{"compound": "TaNbNi", "space_group": "Fmmm", "system": "(110) surface, 6.3 Å film", "method": "HSE06", "remark": "doubtful: it includes the strain energy of another functional's geometry", "surface energy [J/m²]": 2.8}
{"compound": "MgTiIrAl", "space_group": "F-43m, No. 216", "method": "HSE12", "calculated band gap [eV]": 1.9}
{"compound": "(010)-oriented RbTlAu2I4 surface", "space_group": "I222, No. 23", "system": "12.8 Å film", "method": "r2SCAN+rVV10", "surface energy [J/m²]": 0.2}
{"compound": "Mn9Fe3Co2Ge2", "space_group": "Pm, No. 6", "method": "MACE-MPA-0 (machine-learned potential)", "transverse speed of sound in a polycrystal [km/s]": 2.759, "elastic Debye temperature [K]": 401.9}
{"compound": "PbCdSn2S4", "space_group": "Pm, No. 6", "system": "neutral vacancy on the S sublattice (VS) (next to 4 Pb and 2 Sn), 32-atom cell", "method": "HSE06", "calculated gap between filled and empty levels [eV]": 0.222}
{"compound": "GeBi2Te4", "space_group": "R-3m", "system": "Ca substituting for Bi, 25% Ca", "method": "rVV10", "calculated widest gap near the Fermi level [eV]": 0.497, "calculated gap between filled and empty levels [eV]": 0.000, "measured": "undoped GeBi2Te4 (R-3m): band gap = 0.2 eV"}
{"compound": "(10-10)-oriented Ta2Ni3Zn surface", "space_group": "P6_3/mmc, No. 194", "system": "12.6 Å film", "method": "HSEsol", "remark": "doubtful: it includes the strain energy of another functional's geometry", "surface energy [J/m²]": 2.8}
{"compound": "(101)-oriented CaLa4N4 surface", "space_group": "I4/m, No. 87", "system": "8.9 Å film", "method": "LDA", "work function [eV]": 2.5}
{"compound": "Bi2In3SbTe9", "system": "sheet", "method": "r2SCAN", "remark": "doubtful", "ionization energy [eV]": 5.4}
{"compound": "(110)-oriented LaY5Al4 surface", "space_group": "P4/mmm, No. 123", "system": "7.5 Å film", "method": "r2SCAN", "remark": "doubtful: the cell's symmetry or starting geometry may have kept it from a lower structure", "work function [eV]": 3.4}
{"compound": "V2Mo2C3", "space_group": "C2/m", "system": "(001) surface, 10.2 Å film", "method": "r2SCAN", "density of states within about 0.2 eV of the Fermi level [states/eV per atom]": 0.563}
{"compound": "HfCo2NiSi5", "space_group": "P3m1, No. 156", "system": "Ga dopant on a Si site (GaSi) (site 5 of 5), 1 in 20", "method": "PBEsol", "substitution energy [eV]": 0.3}